{"formula": "PbSe2Sr(110) slab", "sg": "P4/mmm", "case": "9.2 Å thick film", "xc": "DFT-PBEsol", "calculated electronic band gap [eV]": 0.92}
{"formula": "ullmannite-type IrSbSe", "sg": "P213", "case": "(001) surface, 12.4 Å film", "xc": "DFT-PBEsol", "calculated electronic band gap [eV]": 0.29}
{"formula": "CeCu2Si2", "sg": "I4/mmm", "case": "(100) surface, 8.1 Å film", "xc": "hybrid DFT (HSE06)", "calculated electronic band gap [eV]": 0.00, "measured": "bulk CeCu2Si2 (I4/mmm): band gap = 0 eV (a metal, no gap)"}
{"formula": "BMg3N3", "sg": "P6_3/m", "xc": "hybrid DFT (HSE06)", "calculated electronic band gap [eV]": 3.24}